Formula  Symmetry  System  Theory  Remark  Result  experiment
Ge2Si2TaW  Cm, #8  -  WC  -  D(E_F) 0.247 states/eV per atom  -
AgNi  P-6m2, #187  -  GGA-PBEsol  -  D(E_F) 0.897 states/eV per atom; mean Fermi speed 3.277 10⁵ m/s  -
Cu3Pd  Pm-3m, #221  same cell size and shape as AuCu3  r2SCAN+SOC  doubtful  D(E_F) 0.425 states/eV per atom; mean Fermi speed 6.525 10⁵ m/s  -
CGe3Si4  P-43m, #215  (001)-plane biaxial strain: +3%  r²SCAN  -  D(E_F) 0.045 states/eV per atom; ΔE vs. the undeformed cell 18.87 meV per atom; avg. in-plane stress (+ = tension) 5.318 GPa  -
NZr  Fm-3m, #225  9 GPa  GGA-PBE  -  D(E_F) 0.335 states/eV per atom; mean Fermi speed 10.19 10⁵ m/s; isotropic shear modulus μ (Hill approximation) 165.8 GPa; Young's modulus (Voigt–Reuss–Hill average) 417.6 GPa; elastic modulus C11 622.6 GPa; elastic modulus C12 122.3 GPa  NZr (Fm-3m) at ambient pressure: C11 = 471 GPa (295 K, neutron scattering); NZr (fcc, Fm-3m) at ambient pressure: Young's modulus = 510 GPa; NZr (rock salt, Fm-3m) at ambient pressure: shear modulus = 153 GPa (average shear modulus), C12 = 88 GPa
AuCuPd  P2/m  +2.4% shear strain between [100] and [010]  GGA-PBEsol  -  D(E_F) 0.330 states/eV per atom; ΔE vs. the undeformed cell 2.147 meV per atom; shearing stress (τ) 1.946 GPa  -
La2NiZnS6  R-3  at 2 GPa  r²SCAN  -  D(E_F) 0.351 states/eV per atom  -
BiInSb2Te6  R3m, #160  1 GPa  LDA  -  D(E_F) 0.032 states/eV per atom  -
WCu  Cmme  -  GGA-PBEsol  -  D(E_F) 0.536 states/eV per atom; mean Fermi speed 5.861 10⁵ m/s  -
SnGe  P63mc  -  PBEsol+D3(BJ)  -  D(E_F) 0.016 states/eV per atom  -
Ba2FeHgS4  P4/mmm, #123  (110)-plane biaxial strain: -0.5%  GGA-PBE  -  D(E_F) 0.301 states/eV per atom; spin polarization near the Fermi level -77.93 %; highest spin magnetic moment among all atomic sites 2.972 Bohr magnetons  -
Pd5AuSn2  Pmm2  at 2.5 GPa  GGA-PBE  -  D(E_F) 0.400 states/eV per atom  -
MoO4W  Cmmm, #65  +1.5% [010] uniaxial strain, lateral dimensions fixed  r²SCAN  -  D(E_F) 0.281 states/eV per atom; ΔE vs. the undeformed cell 5.230 meV per atom; applied uniaxial stress (σ > 0 for tension) 10.01 GPa  -
Ge2NbSi2TaTi2  Pmm2, #25  (010)-plane biaxial strain: -1%  GGA-PBEsol  -  D(E_F) 0.479 states/eV per atom  -
Fe2Cu2InAl  P-6m2  at 10 GPa  GGA-PBEsol  -  D(E_F) 0.988 states/eV per atom; spin polarization near the Fermi level -64.19 %; highest spin magnetic moment among all atomic sites 2.164 Bohr magnetons  -
Al3Cu  I4/mmm  -  GGA-PBE  -  D(E_F) 0.343 states/eV per atom; mean Fermi speed 12.76 10⁵ m/s  -
MoNb  Cmmm, #65  -  LAK  -  D(E_F) 0.674 states/eV per atom; mean Fermi speed 7.186 10⁵ m/s  -
hexagonal B2Mg  -  -  PBE+D4  -  D(E_F) 0.233 states/eV per atom; mean Fermi speed 8.370 10⁵ m/s  -
O6ReW  P4/mmm, #123  9 GPa  vdW-DF-cx  -  D(E_F) 0.158 states/eV per atom  -
Ni  Fm-3m  -  GGA-PBEsol  -  D(E_F) 1.616 states/eV per atom; mean Fermi speed 3.056 10⁵ m/s; spin polarization near the Fermi level -79.60 %; isotropic shear modulus μ (Hill approximation) 111.6 GPa; Young's modulus (Voigt–Reuss–Hill average) 288.6 GPa; elastic modulus C11 325.2 GPa  shear modulus = 76 GPa (fcc), Young's modulus = 207 GPa (fcc, average), C11 = 250.8 GPa (10 MHz pulse-echo)
AuLuSn  P63mc, #186  4.5 GPa  TPSS  -  D(E_F) 0.155 states/eV per atom  -
Ge2Pt3SiTa3  P-6, #174  same cell size and shape as Ta3Co3Ge2Si  LDA (VWN)  -  D(E_F) 0.649 states/eV per atom  -
NbSSe  P63mc, #186  -  PBE+D3(BJ)  -  D(E_F) 0.992 states/eV per atom  -
Bi2SbSe3  P-3m1, #164  same cell size and shape as Bi2SbTe3  LDA  doubtful  D(E_F) 0.573 states/eV per atom  -
MoNbSSe3  P3m1, #156  ε_biax = +3% in the (0001) plane, all other strains zero  r2SCAN+rVV10  -  D(E_F) 0.521 states/eV per atom  -
H6HgPb2  I4/mmm, #139  -  GGA-PBEsol  -  D(E_F) 0.206 states/eV per atom  -
moncheite (PtTe2)  -  -  r2SCAN+rVV10  -  D(E_F) 0.421 states/eV per atom  -
O6TiV3  R3, #146  (0001)-plane biaxial strain: -0.5%  r²SCAN  -  D(E_F) 0.676 states/eV per atom; spin polarization near the Fermi level 6.88 %; highest spin magnetic moment among all atomic sites 1.526 Bohr magnetons  -
NiTi  P4/nmm, #129  (001)-plane biaxial strain: +3%  GGA-PBEsol  -  D(E_F) 1.393 states/eV per atom; mean Fermi speed 2.008 10⁵ m/s; ΔE vs. the undeformed cell 16.52 meV per atom; avg. in-plane stress (+ = tension) 6.387 GPa  -
Heusler MgNi2In  Fm-3m  -1.5% biaxial strain in the (001) plane  optB88-vdW  -  D(E_F) 0.595 states/eV per atom; mean Fermi speed 5.931 10⁵ m/s; ΔE vs. the undeformed cell 1.816 meV per atom; avg. in-plane stress (+ = tension) -1.431 GPa  -
C4HfTa3  Pmmm, #47  -  GGA-PBE  doubtful: the k-mesh, or the interpolation on it, may be too coarse  D(E_F) 0.340 states/eV per atom  -
Fe5Pt  C2/m, #12  same cell size and shape as PtNi5  GGA-PBEsol  -  D(E_F) 1.135 states/eV per atom; spin polarization near the Fermi level -42.12 %; highest spin magnetic moment among all atomic sites 2.531 Bohr magnetons  -